Sr2ScTaO6 (space group C2/c, No. 15), (001) biaxial strain, ε = +0.5% | r2SCAN+D3(BJ) | cell volume per atom 13.1 Å³/atom
L10 NiFe (space group P4/mmm, No. 123) | PBEsol | cell volume per atom 10.8 Å³/atom [expt.: volume = 11.49 Å³/atom (diffraction)]
ZrTi3Si2Ge2 (space group Pmm2, No. 25) | PBE | cell volume per atom 16.4 Å³/atom
InGaSe2 (space group I4/mcm, No. 140), [100] axis strained uniaxially by +2.4% | LDA | cell volume per atom 23.8 Å³/atom
KLaHf2O6 (space group Fm-3m), at 3 GPa | r2SCAN+D3(BJ) | cell volume per atom 13.6 Å³/atom
RbLiTaNbO6 (space group R3m, No. 160) | SevenNet-l3i5+D3(BJ) (machine-learned potential) | cell volume per atom 13.2 Å³/atom
VTi3Si3Ge (space group Pm, No. 6) | PBEsol | cell volume per atom 14.2 Å³/atom
VMoN2 (space group P-6m2) | r²SCAN | cell volume per atom 9.3 Å³/atom
V4Zn5 (space group I4/mmm, No. 139), (001) biaxial strain, ε = -1.6% | MACE-MPA-0 (machine-learned potential) | cell volume per atom 13.8 Å³/atom [expt.: unstrained V4Zn5 (I4/mmm): volume = 14.22 Å³/atom (diffraction)]
Ba3BPO7 (space group P63mc, No. 186), [0001] axis strained uniaxially by +1.5% | r²SCAN | cell volume per atom 16.3 Å³/atom
matlockite (PbFCl) (space group P4/nmm, No. 129) | PET-OMAD-S (machine-learned potential) | cell volume per atom 19.9 Å³/atom [expt.: volume = 20.40 Å³/atom (diffraction)]
ScGe2SbSe5 (space group P3m1) | rev-vdW-DF2 | cell volume per atom 24.1 Å³/atom
SnGeSi4O12 (space group C2, No. 5), under an applied pressure of 8 GPa | PBEsol | cell volume per atom 11.4 Å³/atom
TaNb3CP3 (space group R3m, No. 160) | PBE | cell volume per atom 15.0 Å³/atom
body-centered cubic molybdenum, [111] axis strained uniaxially by +2.4% | PBE | cell volume per atom 16.0 Å³/atom [expt.: unstrained Mo (Im-3m): volume = 15.58 Å³/atom (diffraction)]
ScY2AlO6 (space group R3, No. 146) | WC | cell volume per atom 12.0 Å³/atom
Ta3NbC2 (space group P2/m, No. 10) | PBEsol | cell volume per atom 13.7 Å³/atom
ZrTiSe4 (space group I-4m2, No. 119) | PBEsol | cell volume per atom 23.5 Å³/atom [expt.: ZrTiSe4 (P2/m): volume = 23.13 Å³/atom (diffraction)]
Y3Si6N11 (space group P4bm, No. 100), under an applied pressure of 12 GPa | r²SCAN | cell volume per atom 11.0 Å³/atom
HfSnS4 (space group P3m1, No. 156) | PBE+D3(BJ) | cell volume per atom 22.2 Å³/atom
PtCuAl4 (space group Cmmm, No. 65), under an applied pressure of 3 GPa | PBEsol | cell volume per atom 16.3 Å³/atom
VNbO4 (space group P-4m2, No. 115) | SevenNet-l3i5 (machine-learned potential) | cell volume per atom 10.4 Å³/atom
MgAl2SiO6 (space group P-3m1, No. 164), (0001) biaxial strain, ε = +3% | PBE+D3(BJ) | cell volume per atom 10.5 Å³/atom
Mn2GaB (space group Pmn21, No. 31) | MACE-MPA-0 (machine-learned potential) | cell volume per atom 11.3 Å³/atom